Calculated properties

When a two-dimensional (2D) nanosheet of Sn$_{3}$Se$_{2}$S$_{4}$ is calculated with PBE0@PBE, the VBM depth below vacuum is 7.4 eV.
When the Rb$_{5}$H$_{4}$Cl(001) surface (#139) (6.2 Å film) is calculated with HSE06@PBE, the VBM depth below vacuum is 4.3 eV.
When Sn3N4 (Fd-3m) is measured, the ionisation energy is 5.9 eV (film). We ran HSE06 on the beta-tritin tetranitride(0001) surface (8.7 Å film) and found that its VBM depth below vacuum is 6.4 eV.
As measured, GaTe (C2/m) has an ionisation energy of 4.95 eV. We ran LDA on a sheet of hexagonal GaTe (P63/mmc) (3 layers) and found that its VBM depth below vacuum is 4.8 eV.
As measured, GaN (P63mc) has an ionisation energy of 7.5 eV (p-type; sum of electron affinity and band gap). When the beta-gallium mononitride(110) surface (6.4 Å film) is calculated with LDA, the VBM depth below vacuum is 6.2 eV.
We ran r²SCAN+rVV10 on a two-dimensional (2D) nanosheet of rucklidgeite (PbBi$_{2}$Te$_{4}$) (2 layers) and found that its VBM depth below vacuum is 5.2 eV.
When the AlScGaN$_{3}$(110) surface (#107) (8.6 Å film) is calculated with PW91, the VBM depth below vacuum is 4.2 eV.
When the HfSnO$_{4}$(100) surface (#65) (13.5 Å film) is calculated with PBEsol, the VBM depth below vacuum is 7.5 eV.
In the lab, AlN (P63mc) shows an ionisation energy of 9.5 eV (air-exposed epitaxial film, unchanged after sputter and anneal, synchrotron ARUPS). When the aluminium nitride(110) surface (#216) (7.7 Å film) is calculated with HSE06@PBE, the VBM depth below vacuum is 6.4 eV.
We ran LDA on the Si$_{2}$CGe(100) surface (#31) (9.7 Å film) and found that its VBM depth below vacuum is 5.1 eV.
We ran revPBE on the (11-20) surface of CaAl2PbSi (P3m1) (4.3 Å film) and found that its VBM depth below vacuum is 3.9 eV.
We ran PBEsol on the InAlO$_{3}$(100) surface (#12) (12.6 Å film) and found that its VBM depth below vacuum is 6.7 eV.
As measured, the (110) surface of GaSb (F-43m) has an ionisation energy of 4.76 eV (single crystal, (110) face, photoelectric threshold). We ran revPBE on the gallium(III) antimonide(110) surface (13.2 Å film) and found that its VBM depth below vacuum is 4.3 eV.
When the SnSi$_{2}$(110) surface (#74) (3.9 Å film, hydrogen-capped) is calculated with rev-vdW-DF2, the VBM depth below vacuum is 5.7 eV.
We ran PBEsol on the ScAlN$_{2}$(11$\bar{2}$0) surface (#156) (8.3 Å film) and found that its VBM depth below vacuum is 4.3 eV.
Measurements on CuInS2 (I-42d) find an ionisation energy of 5.05 eV. We ran PBEsol on the (110) surface of chalcopyrite CuInS2 (I-42d) (5.8 Å film) and found that its VBM depth below vacuum is 5.2 eV.
When the Zn$_{3}$SSe$_{2}$(100) surface (#36) (5.9 Å film) is calculated with r2SCAN, the VBM depth below vacuum is 6.4 eV.
We ran PBE+D4 on a two-dimensional (2D) nanosheet of AlB$_{2}$N$_{3}$ and found that its VBM depth below vacuum is 5.4 eV.
When GaS (P63/mmc) is measured, the ionisation energy is 6.5 eV (ultraviolet photoemission in ultrahigh vacuum). We ran r²SCAN+D3(BJ) on a two-dimensional (2D) nanosheet of gallium monosulfide (#187) (1 layer) and found that its VBM depth below vacuum is 6.6 eV.
When the aluminium orthophosphate(100) surface (#82) (10.1 Å film) is calculated with TPSS, the VBM depth below vacuum is 8.4 eV.
We ran PBE on a two-dimensional (2D) nanosheet of InSbTe$_{3}$ (remark: doubtful) and found that its VBM depth below vacuum is 5.2 eV.
When the Zn$_{2}$SeTe(11$\bar{2}$0) surface (#160) (8.3 Å film) is calculated with PW91, the VBM depth below vacuum is 5.4 eV.
When a two-dimensional (2D) nanosheet of 2H-cadmium diiodide (#164) (1 layer) is calculated with PBE+D3(BJ), the VBM depth below vacuum is 6.3 eV.
We ran SCAN on the CsGaS$_{2}$-mC16(001) surface (#15) (13.8 Å film) and found that its VBM depth below vacuum is 5.5 eV.
We ran r2SCAN on a (10$\bar{1}$0)-oriented slab of cadmium(II) selenide (about 11 Å thick) and found that its VBM depth below vacuum is 5.8 eV.
When a two-dimensional (2D) nanosheet of Ga$_{6}$TeSe$_{3}$S$_{2}$ (#8) (2 layers) is calculated with PBE+D3(BJ) (remark: doubtful), the VBM depth below vacuum is 5.8 eV.
We ran r2SCAN on a two-dimensional (2D) nanosheet of tungsten(IV) sulfide and found that its VBM depth below vacuum is 5.9 eV.
We ran r2SCAN on the (11-20) surface of GaAlAs2 (P3m1) (4.0 Å film) and found that its VBM depth below vacuum is 5.9 eV.
We ran PBEsol on the wurtzite aluminum monophosphide(11$\bar{2}$0) surface (#186) (3.9 Å film) and found that its VBM depth below vacuum is 6.0 eV.
In experiments on ZnSe (F-43m), the ionisation energy is 6.82 eV (vacuum-cleaved surface). We ran LDA on the (10-10) surface of 4H-ZnSe (P63mc) (6.9 Å film) and found that its VBM depth below vacuum is 5.9 eV.
We ran LDA on a (111) slab of diamond (carbon) (10.3 Å film, hydrogen-capped) and found that its VBM depth below vacuum is 3.8 eV.
In experiments on TiO2 (P42/mnm), the ionisation energy is 8 eV ((110) face). We ran revPBE on a (100) slab of rutile (titanium(IV) oxide) (4.6 Å film) and found that its VBM depth below vacuum is 7.8 eV.